First-principles data

Task: estimate the evGW0@PBEsol result for the hafnium zirconium sulfide HfZr<sub>2</sub>S<sub>6</sub> (space group P-31m, #162).
Answer: calculated band-gap energy 1.89 eV

Task: estimate the revTPSS result for the La-Rh-Au compound La<sub>2</sub>Rh<sub>3</sub>Au (space group R-3m, #166).
Answer: formation energy -0.63 eV atom⁻¹

Q: What does r2SCAN+SOC give for the Zr-Ti-Ag compound Zr<sub>2</sub>TiAg (space group P4<sub>2</sub>/mmc, #131)?
A: The formation energy is 0.04 eV atom⁻¹.

Task: estimate the PET-MAD-S 1.6 (machine-learned potential) result for insoluble anhydrite (CaSO<sub>4</sub>).
Answer: average volume per atom 12.7 Å³/atom
In the lab, CaSO4 (Cmcm) shows a volume of 12.71 Å³/atom (diffraction).